Calculated properties

Q: What does GFN1-xTB (tight binding) give for SiGe [Fmmm]?
A: The wavenumber of the lowest-lying optical phonon at the Brillouin zone centre (negative if imaginary) is 86.15 cm⁻¹.

Q: What does optB88-vdW give for lithium beryllium silicate [Pc] (uniaxial [010] strain of +0.75%)?
A: The calculated smallest direct gap is 6.242 eV.

Q: What does vdW-DF give for fluorite-type cobalt disilicide?
A: The average volume per atom is 13 Å3/atom.
In experiments on it, the volume is 12.87 Å³/atom (diffraction).

Q: What does r2SCAN meta-GGA give for HfTiSe4 [Cmmm]?
A: The N(E) within ~0.2 eV of EF is 0.086 states/eV per atom.

Q: What does rev-vdW-DF2 give for a 2D form of thallium iodide (in-plane strain: +3%, biaxial)?
A: The wavenumber of the lowest-lying optical phonon at the Brillouin zone centre (negative if imaginary) is 14.57 cm⁻¹.

Task: estimate the DFT (PBE) result for MnFeTe2 [P-3m1] (uniaxial [0001] strain of +1%).
Answer: avg. Fermi velocity vF 3.557 10⁵ m/s and largest local spin magnetic moment μ_spin 3.556 Bohr magnetons

Q: What does HSE06@PBE give for InAlO3 [C2/m]?
A: The calculated band gap is 4.0 eV.

Q: What does HSE06@PBE give for ZnGe2HfO5 [P3m1]?
A: The calculated smallest direct gap is 2.049 eV.

Q: What does DFT (PBE) give for TlPbClI2 [P4/mmm]?
A: The calculated band gap is 1.1 eV.

Q: What does DFT (PBEsol) give for Ir [Im-3m]?
A: The avg. Fermi velocity vF is 3.865 10⁵ m/s, the degree of spin polarisation around EF is -13.33 %, the largest local spin magnetic moment μ_spin is 0.467 Bohr magnetons and the energy relative to fcc is 666.9 meV per atom.

Task: estimate the SCAN result for AlVN2H [P-6m2] (+2% biaxial strain in the (0001) plane).
Answer: magnetic moment 0.2 μ_B/atom

Task: estimate the DFT (PBE) result for CdHgSTe [R3m].
Answer: average volume per atom 31 Å3/atom